DFT results

In the lab, PbO (Pbcm) shows a volume of 19.30 Å³/atom (diffraction). At the DFT (r2SCAN) level, beta-plumbous oxide shows a mean atomic volume of 20.5 Å^3/atom.
At the DFT (r2SCAN) level, Zr7W16SbO64 in R3 shows a mean atomic volume of 17.6 Å^3/atom.
At the DFT (r2SCAN) level, Al23B50 in P-1 shows a mean atomic volume of 8.6 Å^3/atom.
According to DFT (r2SCAN), Y7H2O7F5 in P-1 has a mean atomic volume of 13.0 Å^3/atom.
According to DFT (r2SCAN), GaSnO2 in R-3m has a mean atomic volume of 13.3 Å^3/atom.
According to DFT (r2SCAN), SnLa2SrF4 in R-3m has a mean atomic volume of 21.3 Å^3/atom.
At the r²SCAN+U level, AlNi2KO6 in P63/m shows a mean atomic volume of 12.9 Å^3/atom.
At the DFT (r2SCAN) level, Y4C7 in P21/c shows a mean atomic volume of 14.5 Å^3/atom.
According to DFT (r2SCAN), In3CdMgCu3Si4S16 in P-4 has a mean atomic volume of 22.3 Å^3/atom.
According to r²SCANh, SnAl7Zn7AuP8S8 in R3m has a mean atomic volume of 20.5 Å^3/atom.
Measurements on Ag2MoO4 (Fd-3m) find a volume of 14.45 Å³/atom (298 K, diffraction). According to DFT (r2SCAN), Ag2MoO4 in Fd-3m has a mean atomic volume of 14.4 Å^3/atom.
At the DFT (r2SCAN) level, V3Sc2Si4 in Pnma shows a mean atomic volume of 14.8 Å^3/atom.
According to r²SCANh, Mg15SrAs8N24 in P1 (no spin) has a mean atomic volume of 12.2 Å^3/atom.
At the DFT (PBEsol) level, KCuZrSe3 in Cmcm shows a mean atomic volume of 23.5 Å^3/atom.
As measured, MgF2 (P42/mnm) has a volume of 10.87 Å³/atom (diffraction). At the r²SCAN+rVV10 level, sellaite (magnesium difluoride) shows a mean atomic volume of 10.7 Å^3/atom.
At the DFT (r2SCAN) level, Ga4Pd5Ca2 in Fmmm shows a mean atomic volume of 18.8 Å^3/atom.
At the r²SCAN+rVV10 level, TiPdF8 in C2 shows a mean atomic volume of 12.1 Å^3/atom.
According to r²SCAN+rVV10, PdO2 in Pnnm has a mean atomic volume of 11.1 Å^3/atom.
At the r²SCANh level, TiMg2O3 in P-6m2 shows a mean atomic volume of 9.3 Å^3/atom.
According to DFT (r2SCAN), IrRu2W in Ama2 has a mean atomic volume of 14.2 Å^3/atom.
According to DFT (r2SCAN), SnPtTb2 in P21/m has a mean atomic volume of 25.2 Å^3/atom.
At the DFT (r2SCAN) level, Cu3Mg2Li in P63/mmc shows a mean atomic volume of 14.4 Å^3/atom.
At the r²SCAN+rVV10 level, NbSbS2 in R-3m shows a mean atomic volume of 22.4 Å^3/atom.
According to DFT (r2SCAN), cobalt monosilicide (CoSi) in Cmcm has a mean atomic volume of 10.8 Å^3/atom.
At the DFT (r2SCAN) level, Ni5Pa in P6/mmm shows a mean atomic volume of 13.1 Å^3/atom.
At the DFT (PBEsol) level, PbPt4 in P4/m shows a mean atomic volume of 16.5 Å^3/atom.
At the DFT (r2SCAN) level, GaMn3Ge4 in P-4n2 shows a mean atomic volume of 15.3 Å^3/atom.
At the DFT (PBEsol) level, Ni3Zr4Ge in Pmm2 shows a mean atomic volume of 16.8 Å^3/atom.
Measurements on Ta2O5 (Pmmm) find a volume of 12.73 Å³/atom (diffraction). According to DFT (r2SCAN), ditantalum pentoxide (Ta2O5) in Cm has a mean atomic volume of 13.1 Å^3/atom.
According to DFT (r2SCAN), PtMg2O4 in Cm has a mean atomic volume of 11.1 Å^3/atom.
According to DFT (r2SCAN), TlTi6O4N4 in P21/m has a mean atomic volume of 11.9 Å^3/atom.
According to DFT (r2SCAN), Hg2Ru2Ta3 in I4/mmm has a mean atomic volume of 17.5 Å^3/atom.